When unstrained Si3N4 (P31c) is measured, the optical gap is 5.6 eV (powder, diffuse reflectance edge). According to GGA-PBEsol, α-Si3N4 (space group P31c) (-1.5% biaxial strain in the (10-10) plane) has a calculated electronic band gap of 4.38 eV. According to r²SCAN, monoclinic ordered In0.5Ga0.5Sb (space group Cm) (remark: doubtful: it includes the strain energy of another functional's geometry) has a relative energy taking the Cm atomic ordering with 39% unlike-species pairs as zero of 8.766 meV atom⁻¹. At the SevenNet-0 (machine-learned potential) level, orthorhombic B4 In1 Zn1 (space group Pmmm) (remark: doubtful: it relaxed to a cell whose proportions differ from the given one's by over 8%) shows a volume per atom of 10.9 Å³ per atom. At the r²SCAN level, orthorhombic barium metaplumbate (space group Imma) (initial structure: C2/m) (remark: doubtful: it includes the strain energy of another functional's geometry) shows an energy relative to the Pm-3m phase of -20.24 meV atom⁻¹. As measured, RbGeI3 (Pm-3m) has a = 5.994 Å (diffraction). At the GGA-PBEsol level, cubic rubidium germanium iodide shows a crystallographic density Dx of 4.473 g cm⁻³, an average nearest-neighbour interatomic distance of 3.166 Å, a length of lattice vector a of 5.848 Å and a Ge-site bond length averaged over the 6 nearest neighbours of 2.924 Å. According to r²SCAN, cubic Hg1 Tm1 (space group Pm-3m) (remark: without LO-TO splitting) has a maximum zone-center phonon frequency (no LO-TO splitting) of 86 cm⁻¹. At the GGA-PBEsol level, ErNbC2 (space group R-3m) shows a length of lattice vector a of 3.239 Å, a cell parameter along the c axis of 16.44 Å, a crystallographic density Dx of 9.477 g cm⁻³ and an average nearest-neighbour interatomic distance of 2.280 Å. In the lab, LiTaO3 (R3c) shows a volume of 10.56 Å³/atom (diffraction). At the MACE-MPA-0 (machine-learned potential) level, monoclinic lithium tantalate (space group C2/c) shows a volume per atom of 12.5 Å³ per atom. According to GGA-PBEsol, rhombohedral C7 Nb3 Ta4 (space group R3m) has a calculated electronic band gap of 0.00 eV. At the GGA-PBEsol level, monoclinic cadmium hafnate (space group Cm) shows a volume per atom of 12.3 Å³ per atom. According to PET-MAD-S 1.6 (machine-learned potential), orthorhombic Cl2 I1 P1 Y2 (space group Pmmm) has a heat of formation of -1.85 eV atom⁻¹. In experiments on unstrained Ta2O5 (Amm2), the band gap is 4.0 eV (powder, diffuse reflectance). At the HSE06@PBE level, Ta2O5 (space group Cmmm) (+1% biaxial strain in the (001) plane, other dimensions held) shows a calculated direct band gap of 4.566 eV. According to PET-OMAD-S (machine-learned potential), tetragonal Al1 Bi2 O6 Sc1 (space group P4/mmm) (external pressure of 4 GPa) has a volume per atom of 11.6 Å³ per atom. Experiment gives Cs2O (R-3m) at ambient pressure a smallest direct gap of 2.2 eV (powder, 4.2 K, optical absorption). At the PBE+D3 level, anti-CdCl2-type cesium oxide (space group R-3m) (external pressure of 0.5 GPa) shows a calculated direct band gap of 1.599 eV. According to B3LYP, tetragonal strontium aluminum niobate (space group P4/mmm) (under biaxial strain of -3% in the (100) plane, other dimensions fixed) has a calculated direct band gap of 2.579 eV. According to HSE06@PBE, SnGe3Si2N8 (space group C2) has a calculated direct band gap of 3.476 eV.